Calculations on NiPtTe10 (C2/m) ((001)-plane biaxial strain: +2%) with SevenNet-l3i5 (machine-learned potential) yield a volume per atom of 30.3 Å^3/atom.
With r2SCAN meta-GGA, we obtain for Sn2C (Fm-3m) a D_calc of 6.587 g/cm³, an average distance from each atom to its closest neighbor of 2.733 Å, a cell parameter a of 6.312 Å and an average of the 4 shortest interatomic distances from the Sn site of 2.733 Å.
Calculations on CaScMg4Cu4 (P-1) with PET-OMat-S (machine-learned potential) yield an E_f of -0.07 eV/atom.
With r2SCAN meta-GGA, we obtain for Sc4Te3Se (Fm-3m) a D_calc of 5.441 g/cm³, an average distance from each atom to its closest neighbor of 2.846 Å and a cell parameter a of 11.61 Å.
Calculations on Ti2Nb2WRu3 (I4mm) with HSE06 hybrid DFT yield a density of states within about 0.4 eV of the Fermi energy of 0.331 states/eV per atom.
Calculations on Y2AuCu (Pmc21) (lattice fixed to that of La2AuCu) with TM yield a density of states within about 0.2 eV of the Fermi energy of 0.916 states/eV per atom.
With DFT (PBEsol), we obtain for ZnBiAsO5 (P-1) (remark: doubtful) a mh* (harmonic average over directions) of 2.390 mₑ.
Calculations on Ba2Au2Zn (C2/m) (biaxially strained by +1.6% in the (001) plane, cell otherwise fixed) with PET-OMAD-S (machine-learned potential) yield a ΔE vs. the undeformed cell of 3.662 meV atom⁻¹ and an average in-plane normal stress (+ tensile, − compressive) of 1.225 GPa.
With PET-OMAD-S (machine-learned potential), we obtain for TaRh4Al5 (P4/mmm) a bulk modulus B0 of 184 GPa.
With r²SCAN+rVV10, we obtain for SnGe3Se2Te2 (R3m) (-2.25% axial strain in the [1-100] direction) (remark: doubtful: the gap is so narrow that the bands may be inverted) a mh* (harmonic average over directions) of 0.175 mₑ.
With rVV10, we obtain for C22H10Cl4N2 (P-1) (under 1.5 GPa pressure) a volume per atom of 11.1 Å^3/atom. In experiments on C22H10Cl4N2 (P-1) at ambient pressure, the volume is 12.57 Å³/atom (174 K, diffraction).
Calculations on iron antimonate (I41md) ((001)-plane biaxial strain: -1.2%) with HSE06 hybrid DFT yield an out-of-plane strain normal to (001) of 0.865 %.